Compound & Space group & System & Functional & Remark & Result & measured \\
\hline
GeBi$_{2}$Te$_{4}$ & R$\bar{3}$m & 2D sheet, N = 2 layers & rev-vdW-DF2 & - & electron affinity χ 4.41 eV & - \\
Co$_{2}$Cu$_{3}$ & Immm & - & EAM (force field) & without LO-TO splitting & ω$_{max}$(Γ) 288 cm⁻¹ & - \\
antimony selenide (Sb$_{2}$Se$_{3}$) & Pnma & 2D sheet, layer number N = 1 & PBE+D3(BJ) & - & calculated E$_{g}$ (direct) 0.859 eV & bulk Sb2Se3 (orthorhombic, Pnma): smallest direct gap 1.17 eV (298 K) \\
α-tungsten & - & - & PET-MAD-S 1.6 (machine-learned potential) & - & volume 15.9 Å³/atom & volume 15.85 Å³/atom (298 K, diffraction) \\
ordered Sn$_{0.75}$Si$_{0.25}$O$_{2}$ & Cmmm & neutral missing oxygen atom (next to 1 Si), relative to the pure elements, supercell of 24 atoms & PBEsol & - & defect formation enthalpy ΔH$_{f}$ 4.00 eV & - \\
In & Im-3m & - & PBEsol & - & volume 25.5 Å³/atom & In (I4/mmm): volume 26.02 Å³/atom (diffraction) \\
ordered Mg$_{0.2}$Zn$_{0.8}$O & Imm2 & neutral missing zinc atom (site 1 of 2), simulation box of 30 atoms & LAK & - & total spin magnetic moment of the cell 2 μB; maximum site-projected spin moment 0.296 μB & - \\
BiAs$_{7}$ & R3m & - & PBEsol & doubtful & density of states within about 0.4 eV of the Fermi energy 0.163 states/eV per atom & - \\